Computed values

BEEF-vdW predicts that SrMg4 (space group Fmmm) has a DOS within ~0.4 eV of EF of 0.646 states/eV per atom.

hybrid DFT (HSE06) predicts that MoRh (space group P4/mmm) has a DOS within ~0.4 eV of EF of 0.429 states/eV per atom.

vdW-DF3-opt2 predicts that ScAlRu₂ (space group Fm-3m) has a DOS within ~0.4 eV of EF of 0.937 states/eV per atom and a mixing enthalpy with respect to Pm-3m ScRu and Pm-3m AlRu of 26.18 meV per atom.

DFT-PBEsol predicts that Ba₄Zn₅Bi (space group C2/m) has a DOS within ~0.4 eV of EF of 0.717 states/eV per atom, a G_VRH of 12.68 GPa, a VRH-averaged elastic modulus E of 32.61 GPa, a highest Γ-point phonon frequency of the simulation cell of 173.4 cm-1, a Poisson's ratio (Voigt–Reuss–Hill average) of 0.286 and a longitudinal sound speed in the polycrystalline material of 2.616 km s⁻¹.

DFT-PBEsol predicts that Hf₂Zr₃TaCu₂ (space group I4mm) has a DOS within ~0.4 eV of EF of 0.921 states/eV per atom, a G_VRH of 46.22 GPa, a VRH-averaged elastic modulus E of 123.7 GPa, a highest Γ-point phonon frequency of the simulation cell of 200.8 cm-1, a mixing enthalpy with respect to P4/mmm HfZr₂Cu and P4/mmm HfTa₂Cu of 24.20 meV per atom and a Poisson's ratio (Voigt–Reuss–Hill average) of 0.338.

MS-PBEl gives Ge₅Pb₃C₆ (space group Cm) a DOS within ~0.4 eV of EF of 0.241 states/eV per atom.

TM gives tetragonal Fe₂B a DOS within ~0.4 eV of EF of 0.675 states/eV per atom, a spin polarisation in the vicinity of the Fermi level of -18.78 % and a maximum atom-resolved spin moment of 2.011 Bohr magnetons. Experiment gives it an ordered moment of 1.9 μB (tetragonal CuAl2-type, for Fe).

hybrid DFT (HSE06) predicts that Mg₂NbO₃ (space group C2/m) (keeping the Mg₂VO₃ lattice) (remark: doubtful: a missing or small moment may come from starting with too little spin, or none) has a DOS within ~0.4 eV of EF of 0.142 states/eV per atom.